DFT results

Crystal & Space group & System & experiment & Method & Remark & Result \\
\hline
Fe$_{8}$Sn & I4/mmm & - & - & r²SCAN & doubtful: it relaxed to a cell whose proportions differ from the given one's by over 8% & net magnetization 2.4 μ_B/atom \\
wurtz-stannite Ag$_{2}$CdS$_{4}$Si & - & - & band gap = 2.56 eV (powder, diffuse reflectance) & CAM-B3LYP & - & theoretical VBM–CBM gap 5.1 eV \\
InPSZn & R3m & - & - & GGA-PBEsol & - & lowest zone-center optical phonon frequency (negative if imaginary) 58.04 cm-1 \\
Cd$_{3}$PbSe$_{2}$Te$_{2}$ & Pm & neutral Se self-interstitial, simulation box of 32 atoms & - & GGA-PBEsol & - & theoretical largest energy gap near the Fermi level 1.013 eV; theoretical HOMO-LUMO energy gap ΔE$_{HL}$ 1.013 eV \\
BaGa$_{2}$Mg$_{3}$ & P$\bar{1}$ & - & - & HSE06 & - & density of states within about 0.4 eV of the Fermi energy 0.400 states/eV per atom \\
Au$_{6}$Mg$_{2}$Pd & C2/m & - & - & GGA-PBEsol & - & density of states within about 0.4 eV of the Fermi energy 0.289 states/eV per atom \\
Ta4ZnC2P & P-6m2 & Ga substituting for Zn, 1 in 4 & - & r²SCAN & - & cell length a 3.215 Å; cell length c 12.43 Å; mean dopant-site bond length (CN = 6) 2.824 Å; volume change per atom -0.078 % \\
ordered AlAs$_{0.5}$Sb$_{0.5}$ & P3m1 & (11$\bar{2}$0) facet, 10.4 Å thick layer & - & vdW-DF3-opt1 & - & E$_{vac}$ − E$_{VBM}$ 5.2 eV \\
Cr$_{3}$RuV$_{4}$ & Pmmm & - & - & r²SCAN & - & elastic Debye temperature θ$_{D}$ 514.1 K \\
CInZr$_{3}$ & Pm$\bar{3}$m & - & - & HSE06 & - & incompressibility 144 GPa \\
Sr2HfBiO6 & P21/c & (010) facet, t_film = 8.9 Å & - & HSE06 & doubtful: a missing or small moment may come from starting with too little spin, or none & theoretical VBM–CBM gap 0.0 eV \\
ordered CoGa$_{0.2}$Al$_{0.8}$ & P4/mmm & - & - & r²SCAN & - & atomic volume 11 A^3/atom \\